compound  symmetry  case  method  remark  result  experiment
rhombohedral HfPt2S6  R-3  ultrathin sheet, 3-layer slab  r2SCAN+D3(BJ)  -  cleavage energy 0.38 J/m2  -
monoclinic Rh10GeAs4  C2/m  Ag on the Rh site (AgRh) (site 4 of 5), 1 in every 30 substituted  hybrid DFT (HSE06)  -  density of states within about 0.4 eV of the Fermi level 0.303 states/eV per atom  -
tetragonal Zr2Sn  I4/mcm  -  BLYP  -  density of states within about 0.4 eV of the Fermi level 0.662 states/eV per atom  -
tetragonal CaSnS2  P4/mmm  -  PET-MAD-S 1.6+D3(BJ) (machine-learned potential)  -  shear modulus (Hill average) 31.22 GPa; Young's modulus (Hill average) 79.74 GPa; elastic constant C11 101.7 GPa; elastic constant C12 55.57 GPa; elastic constant C13 21.84 GPa; elastic constant C33 134.6 GPa  -
orthorhombic ZrSbSe  Immm  (1 0 0) face, 5.6 Å slab  hybrid DFT (HSE06)  -  calculated band gap 0.00 eV  -
monoclinic As7P5Te12  Cm  -  SevenNet-0+D3(BJ) (machine-learned potential)  doubtful: it relaxed to a cell whose proportions differ from the given one's by over 8%  volume 25.8 Å³/atom  -
Ca3Pd2Sn3  C2/m  (010) surface, 4.6 Å film  HSE12s  -  calculated band gap 0.00 eV  -
cubic RbVN2  Fd-3m  neutral vanadium vacancy (Vac_V), relative to the pure elements, supercell of 32 atoms  DFT-PBEsol  doubtful  formation energy 11.43 eV  -
Sn2GeSiO8  Imm2  -  DD-RSH-CAM  -  calculated widest gap near the Fermi level 5.419 eV; calculated gap between filled and empty levels 5.419 eV  -
tetragonal BaMgBiH  P4/nmm  (1 0 0) face, 9.4 Å slab  HISS  -  electron affinity 1.98 eV  -
orthorhombic Au8Ag3Ga2  Cmmm  neutral Au self-interstitial (Au_i), 26-atom simulation cell  r2SCAN+SOC  -  density of states within about 0.4 eV of the Fermi level 0.295 states/eV per atom  -
La2OS2  Cmc21  (010) surface, 15.3 Å film  DFT (r2SCAN)  -  electron affinity 2.54 eV  -
hexagonal strontium oxide  P63/mmc  (10-11) face, 14.9 Å slab  DFT-PBEsol  -  calculated band gap 1.85 eV  bulk SrO (Fm-3m): band gap 5.7 eV
hexagonal ruthenium(III) iodide  P63/mcm  neutral I antisite on the Ru site (IRu), 24-atom simulation cell  r2SCAN+rVV10  -  density of states within about 0.4 eV of the Fermi level 0.674 states/eV per atom  -
Mg3HgZn2Te6  P3m1  -  DFT (r2SCAN)  -  lattice constant a 4.488 Å; lattice constant c 22.23 Å  -
monoclinic calcium diselenite  C2/c  (0 0 1) face, 5.4 Å slab  r2SCAN+D3(BJ)  -  electron affinity 2.49 eV  -
orthorhombic AgTe3I  Pmna  As on the Te site (AsTe) (3-fold site), 1 in every 24 substituted  DFT (LDA)  doubtful: it includes the strain energy of another functional's geometry  substitution energy 0.49 eV  -
Yb3InC  Pm-3m  Sn substituting for In, 1 in 8  hybrid DFT (HSE06)  -  substitution energy -0.85 eV  -
tetragonal CaIr2SiGe  I4mm  (1 0 0) face, 6.2 Å slab  PET-OMat-S (machine-learned potential)  -  surface energy 1.57 J/m2  -
tetragonal ordered Nb2W0.5Mo2.5  P4/mmm  -  DFT-PBEsol  -  bulk modulus 245 GPa  -
orthorhombic Y3AlSe2  Immm  (0 0 1) face, 6.3 Å slab  r2SCAN+rVV10  doubtful: the average over energy may be far from the value at the Fermi level itself, and can even change the other way  density of states within about 0.2 eV of the Fermi level 0.371 states/eV per atom  -
LaFI2  -  ultrathin sheet  DFT (LDA)  -  electron affinity 4.07 eV  -
InGa5N6  C2  (100) surface, 14.6 Å film  PBEsol+D3(BJ)  -  ionization energy 5.77 eV  -
HfZr3TiN5  I4mm  F substituting for N (next to 4 Hf and 2 Zr), 1 in 25  DFT (r2SCAN)  -  lattice constant a 3.206 Å; lattice constant c 22.62 Å; mean distance from the doped site to its 6 nearest neighbours 2.457 Å; change in volume per atom 0.819 %  -
orthorhombic titanium aluminide  Pmma  -  DFT-PBEsol  -  formation energy -0.32 eV/atom  TiAl (P4/mmm): formation enthalpy -80.2 kJ/mol
monoclinic SrCF  C2/m  -  hybrid DFT (HSE06)  -  formation energy -2.06 eV/atom  -
monoclinic Ca3Mg2Ga  C2/m  Cd on the Ga site (CdGa), 1 in every 6 substituted  hybrid DFT (HSE06)  -  density of states within about 0.4 eV of the Fermi level 0.583 states/eV per atom  -
rhombohedral Ti3CrC4  R-3m  neutral C vacancy (VC) (next to 3 Cr and 3 Ti), 32-atom simulation cell  HISS  -  density of states within about 0.4 eV of the Fermi level 0.162 states/eV per atom; spin polarisation near the Fermi level 33.62 %; net spin moment of the cell 8.725 μB; largest spin moment on one atom 2.448 μB  -
tetragonal BaZrIr  P4/nmm  neutral Zr self-interstitial (Zr_i), 24-atom simulation cell  r2SCAN+rVV10  -  density of states within about 0.4 eV of the Fermi level 0.824 states/eV per atom  -
cubic Ba3SiS5  P-43m  -  hybrid DFT (HSE06)  -  median energy of the optical transitions 7.584 eV  -
Zr2TiPtS8  P2/m  -  HSE06+D3  -  lattice constant a 6.141 Å; lattice constant b 3.562 Å; lattice constant c 11.60 Å; density 4.464 g/cm³; mean distance to the nearest neighbour 2.469 Å; β of the conventional cell 90.22 °  -
hexagonal Mg14CuAl  P-6m2  neutral Al antisite on the Mg site (AlMg) (next to 2 Cu and 10 Mg), 48-atom simulation cell  HISS  doubtful  density of states within about 0.4 eV of the Fermi level 0.282 states/eV per atom  -